DFT results

We ran r2SCAN on Cu₄Zn₂Si₂Se₅S₃ (space group P1, No. 1) (sheared by +2.25% between the [001] and [100] axes) and found that its ΔE vs. the undeformed cell is 0.908 meV atom⁻¹ and its shear stress σs is 0.653 GPa.
When Cs₂AuAs (space group Cmcm, No. 63) is calculated with rSCAN, the E_f is -0.57 eV per atom.
As measured, unstrained GeTe (distorted rock salt, R3m) has a band gap of 0.6 eV. When α-GeTe (space group R3m, No. 160) (sheared by +1.5% between the [0001] and [11̄00] axes) is calculated with mTASK, the computed band gap Eg is 0.67 eV.
When Au₃Ag (space group P6̄m2, No. 187) is calculated with r2SCAN+rVV10, the volume per atom is 17.3 Å^3/atom.
We ran r2SCAN+rVV10 on NaCuHgSnSe₄ (space group I4̄, No. 82) ((110) plane strained biaxially by -1.2%) and found that its volume per atom is 26.6 Å^3/atom.
When ordered GaAs₀.₈Sb₀.₂ (space group Imm2, No. 44) is calculated with PET-OMAD-S (machine-learned potential), the volume per atom is 23.8 Å^3/atom.
We ran r2SCAN on NaRa₂O₆Br (space group Fm3̄m, No. 225) ((001) plane strained biaxially by -0.5%) and found that its softest optical mode frequency at q = 0 (negative if unstable) is 93.67 1/cm.
When CdAt₂ (space group P4₂/nmc, No. 137) is calculated with r2SCAN+D3(BJ), the E_f is -0.78 eV per atom.
We ran HSE06 on In5P3SO2 (space group Pmm2) and found that its computed band gap Eg is 0.48 eV.
In the lab, unstrained BP (F-43m) shows a static permittivity of 11. We ran r2SCAN+D3(BJ) on wurtzite BP (-3.6% [0001] uniaxial strain) and found that its εs is 8.8.
When Mg₃Zn₃S₄Te₂ (space group P3m1, No. 156) is calculated with PBEsol, the c44 is 11.40 GPa, the ν_VRH is 0.351, the polycrystalline P-wave velocity is 4.534 km/s, the aggregate shear-wave velocity VS is 2.170 km/s and the Debye temperature (elastic) is 252.6 K.
When Ba₂Cu₃ (space group R3̄m, No. 166) is calculated with r2SCAN, the volume per atom is 28.7 Å^3/atom.
When RbSiH₂ (space group C2, No. 5) is calculated with HSE06, the softest optical mode frequency at q = 0 (negative if unstable) is 52.43 1/cm.
In experiments on MnFeNiGa (F-43m) at ambient pressure, the saturation moment per atom is 0.8625 μB (5 K, SQUID magnetometry). We ran HSE06 on MnFeNiGa (space group F4̄3m, No. 216) (at a pressure of 10 GPa) (remark: doubtful: the run may have ended in a false, metastable or unconverged electronic or spin state) and found that its net spin moment is 1.68 μ_B/atom.
When Cu2B2STeSe2 (space group C2) is calculated with r2SCAN+D3(BJ), the electron effective mass is 0.37 mₑ.
When unstrained SrRu2O6 (P-31m) is measured, the band gap is 0.4 eV (single crystal, 10 K, Ru L3 RIXS). When SrRu2O6 (space group P-31m) (-4.5% biaxial strain in the (0001) plane, other dimensions held) is calculated with HSE06, the computed minimum vertical band gap is 0.441 eV, the ΔE vs. the undeformed cell is 66.35 meV atom⁻¹ and the average of the two in-plane principal stresses (tension taken as positive) is -18.31 GPa.